[r²SCAN] ThFeIr₂ (space group P4/mmm): V/N = 17.7 Å3/atom
[r2SCAN+U] orthorhombic LaTiO₃: V/N = 12.6 Å3/atom; vs experimental value: volume 12.52 Å³/atom (diffraction)
[r²SCAN] Ba₃Pt₂Zn₂As₄ (space group C2/m): V/N = 24.5 Å3/atom
[r²SCAN] Dy₃Ag₃Sb₄ (space group I-43d): V/N = 24.3 Å3/atom
[HSE06] La₃ScO₆ (space group Ia-3): V/N = 16.5 Å3/atom
[r2SCAN+rVV10] Pd5S2 (space group C2/c): V/N = 15.0 Å3/atom
[r2SCAN+rVV10] Ta₂Te₂Se (space group C2/m): V/N = 24.9 Å3/atom
[r2SCANh] Pd4SiSb (space group Pnma): V/N = 15.9 Å3/atom
[PBEsol] CoP (space group Pnma): V/N = 11.1 Å3/atom; vs experimental value: volume 11.66 Å³/atom (diffraction)
[r²SCAN] SrAg₃Sb₂ (space group P-3m1): V/N = 24.7 Å3/atom
[r²SCAN] La₂NiZn (space group P2₁/m): V/N = 25.4 Å3/atom
[r2SCAN+U+rVV10] V2O3(OH)2 (space group C2/m): V/N = 9.5 Å3/atom
[r²SCAN] SmSbO₄ (space group P2₁/c): V/N = 13.0 Å3/atom
[r2SCAN0] Lu₈Y₇MnO₂₄ (space group C2/m): V/N = 14.3 Å3/atom
[PBEsol] Ti₆IrGa (space group Pm-3): V/N = 15.4 Å3/atom
[r2SCAN+rVV10] Mg₂Zn₂Te₃Se (space group C2): V/N = 28.9 Å3/atom
[r²SCAN] PtPb₄ (space group Ccce): V/N = 27.8 Å3/atom; vs experimental value: PtPb4 (P4/nbm): volume 26.55 Å³/atom (diffraction)
[r2SCAN+rVV10] Sc₃AsS₂ (space group Immm): V/N = 18.5 Å3/atom
[r2SCAN+rVV10] W2AlSi3 (space group P4mm): V/N = 13.8 Å3/atom
[r2SCAN+rVV10] Y₃Pd₅ (space group P-62m): V/N = 19.9 Å3/atom
[r²SCAN] Zr₂Tc₃Si₄ (space group C2/c): V/N = 15.1 Å3/atom
[r²SCAN] Ac₂ZnIn (space group Fm-3m): V/N = 32.7 Å3/atom
[r²SCAN] delafossite YCuO₂ (space group R-3m): V/N = 15.3 Å3/atom
[r²SCAN] HfRhCu2 (space group P4/mmm): V/N = 14.3 Å3/atom
[r2SCAN+rVV10] Al8BiAs7 (space group F-43m): V/N = 23.7 Å3/atom
[HSE06] SrMg₂Ga₂N₄ (space group C2/m): V/N = 12.9 Å3/atom
[PBEsol] NbW₄Si₁₀ (space group I4/mmm): V/N = 13.6 Å3/atom
[r2SCAN+rVV10] InTe₂ (space group P-3m1): V/N = 30.1 Å3/atom
[r²SCAN] V₂₄Mo₂₄C₂₄Se (space group P31m), no spin: V/N = 11.7 Å3/atom
[r²SCAN] Pd2Cu3 (space group R-3m): V/N = 13.0 Å3/atom
[r²SCAN] Eu₂Ni₂Hg (space group Cmmm): V/N = 21.9 Å3/atom
[r²SCAN] NaNb8O14 (space group Pbam): V/N = 12.2 Å3/atom